lithium oxychloride in Pm$\bar{3}$m, No. 221 / AFQMC on cohesion (with the RPA's size correction) / cohesive energy from auxiliary-field quantum Monte Carlo 3.854 eV per atom / relative correlation contribution to the cohesive energy 31 %
Mn2Al in I4/mmm, (103) surface / DFT-r2SCAN / E$_{surf}$ 1.51 J/m^2
Tutton salt Cs$_2$Cu(SO$_4$)$_2$·6H$_2$O / r2SCAN+U+rVV10 / volume 11.3 Å^3/atom [lab value: volume 11.78 Å³/atom (293 K, diffraction)]
defect chalcopyrite cadmium gallium selenide / r2SCAN+rVV10 / rigidity modulus 21 GPa / Young's modulus 55 GPa
YSb$_3$S$_6$ in P2$_1$/m, No. 11, (10$\bar{2}$) surface / DFT-r2SCAN / E$_{surf}$ 0.14 J/m^2
HfSe$_2$S in P2$_1$/m, No. 11 / optB86b-vdW / mass density 6.92 g/cm³ / decomposition energy (negative if stable) -10 meV atom⁻¹
Sr$_2$NdRuO$_6$ in Pc, No. 7 / DFT-r2SCAN (remark: 4f moments left out) / magnetization M 0.00 μ_B/atom
MgAu$_7$Al$_2$ in I4/mmm, No. 139, (112) surface / DFT-r2SCAN / work function 4.78 eV